Calculated properties

Nb3TiRh2 [P4mm], lattice fixed to that of Hf3TiRh2 by PBEsol -> calculated band gap 0.00 eV
VTe2 [P-6m2], (0001) plane strained biaxially by -1% by rVV10 -> magnetic moment per atom 0.32 μB/atom
BaPdZnAl [R3m] by HSE06 -> calculated band gap 0.00 eV
Rb2MnI5Br [I4mm] by PBEsol -> magnetic moment per atom 0.34 μB/atom
PdCu2Sn4 [R-3m] by SevenNet-0 (machine-learned potential) -> C44 20.44 GPa, VRH Poisson's ratio 0.410, longitudinal acoustic velocity (polycrystalline average) 3.355 km/s, vt (polycrystal) 1.311 km/s, Debye temperature ΘD from the average sound velocity 160.0 K
Rb3K2AgBiSb [R3m] by PBEsol -> bulk modulus B 15 GPa
K2AcLaS4 [P2/m] by PBEsol (remark: doubtful) -> me* 0.65 m_0
Sn3O4 [Pbam] by HSE06 -> calculated smallest valence-to-conduction band gap at the same k-point 1.820 eV
BaMg2O3 [Immm], (010) plane strained biaxially by -2.25% by PBEsol -> energy difference ΔE with respect to the unstrained lattice 9.247 meV atom⁻¹, avg. in-plane stress (+ = tension) -5.170 GPa
W3Ru [Fm-3m] by PBEsol -> softest optical mode frequency at q = 0 (negative if unstable) 59.43 1/cm
Y4CuZn2Al [R-3m] by HSE06 -> electronic DOS in a window of about ±0.2 eV centered on the Fermi energy 0.575 states/eV per atom
NbOCl2Br [C2/m] by r2SCAN+D3(BJ) -> V/N 24.1 A^3/atom
In2PSb [C2/m] by PET-OMAD-S (machine-learned potential) -> bulk modulus B 61 GPa
c-BN, uniaxial [001] strain of +2% by r2SCAN+D3(BJ) -> low-frequency dielectric constant 7.0 [measured: unstrained BN (cubic, F-43m): static permittivity = 7.1 (300 K, IR reflectivity)]
Bi2O2Te [I4/mmm], (110) plane strained biaxially by +1.6% by r²SCAN -> lattice constant a 4.002 angstrom, length of lattice vector c 13.00 angstrom, density ρ 9.217 g/cm^3, average distance from each atom to its closest neighbor 2.569 angstrom, d_min(O–first shell) 2.349 angstrom, longest center-to-vertex distance in the O coordination polyhedron 2.349 angstrom [measured: unstrained Bi2O2Te (tetragonal layered, I4/mmm): a = 3.98, c = 12.7 Å]
LaSiGe [P6/mmm] by MS2 -> E_form -0.60 eV atom⁻¹